Simulation summary

| Crystal | Symmetry | System | experimental value | Functional | Average volume per atom [Å^3/atom] |
|---|---|---|---|---|---|
| Al2C3Zr2 | R-3m, No. 166 | - | - | r²SCAN | 12 |
| BaFeLa2S5 | I4/mcm, No. 140 | - | - | GGA-PBE | 24 |
| Ge2SbTe2 | R3m | - | - | r²SCAN+D4 | 29 |
| Cs7P2Pd | Cmcm, No. 63 | - | - | r²SCAN | 76 |
| tetragonal BiOCl | P4/nmm | - | volume 18.59 Å³/atom (diffraction) | r²SCAN+D4 | 19 |
| AgSeTl | P4/nmm, No. 129 | - | AgSeTl (Pnma): volume 25.11 Å³/atom (diffraction) | r²SCAN | 26 |
| CI3Th | C2/m, No. 12 | - | - | r²SCAN+rVV10 | 34 |
| LiFeF4 | I41md | - | - | r²SCAN+rVV10 | 11 |
| CoDy2IrO6 | P2_1/c, No. 14 | - | - | r²SCAN | 11 |
| Cr3GdGe2 | P6/mmm, No. 191 | - | - | r²SCAN | 18 |
| Fe2NaO3 | C2/m, No. 12 | - | Fe2NaO3 (P-3m1): volume 10.42 Å³/atom (diffraction) | r²SCAN+U | 10 |
| NiCrO(AsO4) | C2/c | - | - | r²SCAN+U | 11 |
| CaGe2 | I4_1/amd, No. 141 | - | - | r²SCAN | 23 |
| MgN2SSm | P4/nmm, No. 129 | - | - | r²SCAN+rVV10 | 17 |
| Cu2Te4Tl2Zr | C222, No. 21 | no spin | - | r²SCAN | 30 |
| AlBr2STl | P2_1, No. 4 | - | - | r²SCAN+rVV10 | 29 |
| Br6Cs2LiRu | P-3m1, No. 164 | - | - | r²SCAN+rVV10 | 30 |
| MnFe2S4 | Pc | - | - | HSE06 | 22 |
| AlNi2 | I4/mmm, No. 139 | - | - | r²SCAN | 11 |
| NaO8V3 | P2/c, No. 13 | - | NaO8V3 (P21/m): volume 14.65 Å³/atom (diffraction) | r²SCAN+U | 11 |
| Na2Se9Ta3 | Pm, No. 6 | no spin | - | r²SCAN | 27 |
| Al2B4Ca2O11 | C2/c, No. 15 | - | - | r²SCAN | 9 |
| ordered MgTe0.25Se0.5S0.25 | I-42m, No. 121 | - | - | r²SCAN+rVV10 | 27 |
| B2O7Si2 | P-3, No. 147 | - | - | r²SCAN | 13 |